First-principles data

formula	space group	case	theory	remark	result	observed
BaMo2O6	C2/m, no. 12	-	DFT-PBEsol	-	enthalpy of formation -2.4 eV/atom	-
YBiO2I2	-	Se incorporated on the I sublattice (next to 1 Bi, 4 I, 4 O and 4 Y) in a sheet, 1 out of 8	r2SCAN+D3(BJ)	-	ΔE_sub 2.0 eV	-
Cs2CaMnF6	Fm-3m, no. 225	neutral Cs-site vacancy, 30 atoms/cell	DFT (r2SCAN)	-	average outward breathing displacement of the defect's nearest neighbours 0.042 angstrom; maximum displacement of a host atom from its unrelaxed position 0.160 angstrom	-
MnSi2	I4/mmm	(001) surface, 7.3 Å film	HISS	doubtful: it includes the strain energy of another functional's geometry	surface energy 1.4 J/m²	-
HfTiMoNi	P4mm, no. 99	(110) face, thickness t = 11.2 Å	rev-vdW-DF2	-	DOS near EF (about ±0.2 eV) 1.152 states/eV per atom	-
full-Heusler Rh2NiSn	-	(110) face, thickness t = 8.6 Å	DFT-PBEsol	-	surface energy 1.7 J/m²	-
Pt8Ag	I4/mmm	(100) surface, 10.1 Å film	PET-OMAD-S (machine-learned potential)	-	surface energy 2.1 J/m²	-
FeCr2Se4	C2/m	(010) surface, 7.2 Å film	HSE12	-	maximum site-projected spin moment 3.583 Bohr magnetons	-
SrSnTeO6	P312, no. 149	In incorporated on the Sn sublattice, 1 out of 6	r2SCAN+rVV10	-	calculated widest gap in the density of states around EF 3.236 eV; calculated energy gap between occupied and unoccupied states 0.000 eV	-
Ti5VIr6	Immm, no. 71	-	MS1	-	DOS near EF (about ±0.4 eV) 0.592 states/eV per atom	-
Cd2HgSe2Te	Imm2	(100) surface, 11.0 Å film	MS2	-	ionization potential 5.3 eV	-
HfMnPd6	P4/mmm	Li substituting for Pd (next to 4 Hf and 8 Pd), 1 in 24	MACE-MPA-0 (machine-learned potential)	-	ΔE_sub 0.5 eV	-
wurtzite GaP	-	-	hybrid DFT (HSE06)	-	calculated widest gap in the density of states around EF 2.196 eV; calculated energy gap between occupied and unoccupied states 2.196 eV	GaP (P63mc): band gap = 2.19 eV (nanostructure, film, 10 K, photoluminescence excitation)
MgPt2Zn2Ga2	R-3m, no. 166	(11-20) face, thickness t = 10.8 Å	SevenNet-0 (machine-learned potential)	-	surface energy 0.8 J/m²	-
Ag2Cr2SiS6	C2/m, no. 12	-	PET-OMat-S (machine-learned potential)	not the ground state	enthalpy of formation -0.5 eV/atom	-
Ga8PGeAs5Sb	P1, no. 1	large pair separation	DFT (r2SCAN)	doubtful: the reference from which the result counts may be unsound	pair interaction energy (negative = attractive) -0.197 eV	-
Ba3Lu4O9	R32, no. 155	-	BEEF-vdW	doubtful: it includes the strain energy of another functional's geometry	enthalpy of formation -3.3 eV/atom	-
SrIn2SnO6	R-3, no. 148	(11-20) face, thickness t = 8.3 Å	HISS+SOC	doubtful: it includes the strain energy of another functional's geometry	surface energy 1.1 J/m²	-
AgHg2InTe4	I-42m, no. 121	Cd incorporated on the Hg sublattice, 1 out of 8	DFT (LDA)	doubtful: it includes the strain energy of another functional's geometry	ΔE_sub -0.4 eV	-
AgSn4	P4/nbm, no. 125	(101) face, thickness t = 8.8 Å	DFT-PBEsol	doubtful	DOS near EF (about ±0.2 eV) 0.379 states/eV per atom	-
Zr2TiS6	C2/m, no. 12	-	HSE06+D3	-	volume per atom 22 Å^3/atom	-
Sr3GeO	Imma, no. 74	-	OFR2	-	volume per atom 25 Å^3/atom	Sr3GeO (Pnma): volume = 25.73 Å³/atom (diffraction)
ZrRhGa	P-62m	(10-10) surface, 18.7 Å film	HSE12s	doubtful: it includes the strain energy of another functional's geometry	surface energy 2.1 J/m²	-
Y2NiGe	-	slab model of the (010) surface, film thickness ~8 Å, plane indexed on the ordered lattice, Pd replacing the outermost Ni atoms	DFT-PBEsol	-	WF 3.4 eV	-